Computed values

Within r2SCAN+rVV10, Na2PbCl4 (space group I4/mmm) is found to have a share of Pb s in the valence edge of 29 %.
Within HSE06, monoclinic Tl₂Sn₂S₅ (space group C2/c) is found to have a theoretical band gap of 2.12 eV. Experiment gives it a band gap of 1.17 eV.
triclinic Cs₂InBSe₆ (space group P1) was studied in HSE06, where its theoretical band gap equals 2.62 eV.
Within r2SCAN+U, rhombohedral Ca₃ZnMnO₆ (space group R3̄c) is found to have a largest atomic moment of 2.58 μB, a magnetisation of 0.00 T and a lead of parallel spins over the best other order of -6 meV per magnetic atom. Experimentally, it has an ordered moment of 2.43 μB (for Mn, neutron powder diffraction).